DFT results

Task: estimate the DFT (PBE) result for orthorhombic CoNiSi2 in Pmn2_1 ((100) in-plane biaxial strain of -1%).
Answer: maximum distance from Co to its first-shell neighbors 2.742 Å and strain along the (100) plane normal 1.785 %

Q: What does DFT-LDA give for CsCl-type RuSi?
A: The mass per unit volume is 8.856 g/cm^3, the average distance from each atom to its closest neighbor is 2.506 Å, the cell length a is 2.893 Å and the minimum pair distance r_min around Ru sites is 2.506 Å.
Measurements on it find a density of 8.5 g/cm³ (β, B2) and a = 2.913 Å (powder).

Q: What does DFT (PBEsol) give for trigonal MgZn7O8 in P3m1 ((0001) in-plane biaxial strain of -2%)?
A: The average electron effective mass is 0.17 m₀.

Task: estimate the GW (G₀W₀@PBE) result for LiBeBi in P4/nmm.
Answer: theoretical lowest direct bandgap 0.960 eV

Q: What does DFT (PBEsol) give for rutile MgF2 in P4_2/mnm?
A: The cell volume per atom is 11.0 Å3/atom.
Experimentally, it has a volume of 10.88 Å³/atom (diffraction).

Q: What does MACE-MPA-0 (machine-learned potential) give for HfWO5 in Pm (+3% biaxial strain in the (100) plane)?
A: The strain energy is 27.57 meV per atom and the mean in-plane normal stress in the tension-positive convention is 10.39 GPa.

Q: What does rigid-ion Morse (force field) give for monoclinic SnSiO4 in Pc ((001) in-plane biaxial strain of +1%) (remark: doubtful: it relaxed to a cell whose proportions differ from the given one's by over 8%)?
A: The strain energy is 2.333 meV per atom and the mean in-plane normal stress in the tension-positive convention is 2.248 GPa.

Q: What does SevenNet-l3i5 (machine-learned potential) give for alpha-SnCN2H5I3 in Amm2 (uniaxial [010] strain of +3%)?
A: The strain energy is 0.476 meV per atom and the uniaxial stress (tension positive) is 0.239 GPa.

Task: estimate the DFT (PBEsol) result for rhombohedral Zn2SnGeO6 in R3 ((0001) biaxial strain, ε∥ = +1.6%, ε⊥ = 0).
Answer: strain energy 7.668 meV per atom and mean in-plane normal stress in the tension-positive convention 7.562 GPa

Task: estimate the SevenNet-0 (machine-learned potential) result for tetragonal LuNi2Ga2C in I4/mmm.
Answer: compression modulus 133 GPa

Q: What does DFT (PBE) give for cubic diamond (C)?
A: The cell length a is 3.572 Å, the mass per unit volume is 3.501 g/cm^3 and the average distance from each atom to its closest neighbor is 1.547 Å.
In experiments on it, a = 3.56 Å (diamond) and the density is 3515 kg/m³ (diamond, CVD diamond).

Q: What does r2SCAN meta-GGA give for orthorhombic Pb4Zr2Sb2O13 in Imm2 (under uniaxial strain of -3.6% in the [100] direction, other dimensions fixed) (remark: doubtful)?
A: The harmonic mean of the directional hole effective masses is 0.935 m₀.

Task: estimate the rev-vdW-DF2 result for tetragonal Cd5SeTe4 in I4/mmm.
Answer: cell volume per atom 27.8 Å3/atom

Task: estimate the SCAN result for trigonal InGaNAs in P3m1.
Answer: density of electronic states g(E) within roughly 0.2 eV on either side of the Fermi level 0.095 states/eV per atom

Task: estimate the DFT (PBEsol) result for TaMo3N4 in C2/m.
Answer: theoretical bandgap energy 0.00 eV

Q: What does DFT (PBE) give for TaNbFe4In2 in R-3m (-1.2% biaxial strain in the (0001) plane)?
A: The strain along the (0001) plane normal is 0.905 %.